Task: estimate the r²SCAN result for Co3PaP in I4mm, no. 107.
Answer: average net Bader charge per Pa atom 1.68 e, average net Bader charge per Co atom -0.32 e and average net Bader charge per P atom -0.73 e

Q: What does r²SCAN give for AlLuO3 in P6_3/mmc, no. 194?
A: The Lu 5d orbital occupancy per atom is 1.2, the occupied Lu 5d band center relative to the valence band maximum is -3.38 eV, the Lu 4f orbital occupancy per atom is 14, the occupied Lu 4f band center relative to the valence band maximum is -1.84 eV, the Al 3p orbital occupancy per atom is 0.7 and the occupied Al 3p band center relative to the valence band maximum is -4.09 eV.

Q: What does r²SCAN give for ScYGeSe in R3m, no. 160?
A: The cell volume per atom is 23 Å^3/atom.

Q: What does r²SCAN give for Nb5Ge3B in P6_3/mcm, no. 193?
A: The elastic shear modulus is 120 GPa, the Young's modulus is 299 GPa, the Poisson's coefficient ν is 0.25, the density ρ is 8.33 g/cm³, the hydrostatic bulk modulus is 199 GPa and the elastic anisotropy index Aᵁ is 0.01.

Q: What does r²SCAN+U give for Ti2Mn2LaSr3O12 in R-3m, no. 166?
A: The ΔE to next VB (same spin) is 0.98 eV.

Task: estimate the r²SCAN result for Pt4Pd4Co in I4/mmm, no. 139.
Answer: average interband contribution to Im(ε) in the 800–2500 nm range 54

Q: What does r²SCAN give for Tutton salt Tl2Cu(SO4)2·6H2O?
A: The unsigned on-site spin magnetic moment (Cu, w/ SOC) is 0.75 μB and the total spin moment M_spin with spin–orbit coupling (SOC) is 1.00 μB per formula unit.

Q: What does r²SCAN+U+rVV10 give for FeF6 in C2/c, no. 15?
A: The calculated direct band gap deformation potential ∂E_g,dir/∂ln V is 0.97 eV, the relative change in magnetic moment per unit volumetric strain, (dM/M)/(dV/V) is 0.01 and the hydrostatic bulk modulus is 6.7 GPa.

Task: estimate the r²SCAN+U result for Ti2TlF7 in Cmmm, no. 65.
Answer: mean combined spin moment of each Ti atom and the polarization it induces 1 μB

Q: What does r²SCAN give for K2GdF5 in Pnma?
A: The elastic constant C44 is 25.4 GPa, the elastic constant C55 is 17.0 GPa and the elastic constant C66 is 23.4 GPa.

Q: What does r²SCAN give for Al3Np in Pm-3m, no. 221?
A: The largest sphere-integrated spin magnetisation is 3.54 μB.
Experimentally, it has an ordered moment of 1.3 μB (polycrystal, for Np, neutron diffraction and 237Np Mössbauer spectroscopy).

Task: estimate the r²SCAN result for AlZn4Au3Sr2 in P-4m2, no. 115.
Answer: bare conduction-electron plasma energy E_p 5.08 eV, lowest bare plasma energy over all polarisations 3.11 eV, lowest plasmon energy ħω_pl 10.07 eV, localized surface plasmon resonance quality factor −ε_1/ε_2 at 633 nm 0.83, opaque-surface solar absorptance α_sol 28 % and luminous transmittance of a 10 nm thick film 29 %

Q: What does r²SCAN+rVV10 give for HgYFrSe3 in Cmcm, no. 63?
A: The Bader volume averaged over Fr sites is 41.6 Å³, the Bader volume averaged over Y sites is 15.3 Å³, the Bader volume averaged over Hg sites is 24.1 Å³ and the Bader volume averaged over Se sites is 36.2 Å³.

Task: estimate the r²SCAN result for AlNi3Y2 in P6_3/mmc, no. 194.
Answer: density of electronic states at ε_F 0.72 per eV per atom

Task: estimate the r²SCAN result for RuCoCe2 in Pmmn, no. 59.
Answer: bare conduction-electron plasma energy E_p 3.28 eV, lowest bare plasma energy over all polarisations 2.76 eV, lowest plasmon energy ħω_pl 9.47 eV, localized surface plasmon resonance quality factor −ε_1/ε_2 at 633 nm 0.08, opaque-surface solar absorptance α_sol 46 % and luminous transmittance of a 10 nm thick film 25 %

Task: estimate the r²SCAN result for VBaN3 in Cmcm, no. 63.
Answer: absorptive part of the interband relative permittivity at 3 eV 6.0 and absorptive part of the interband relative permittivity at 5 eV 4.5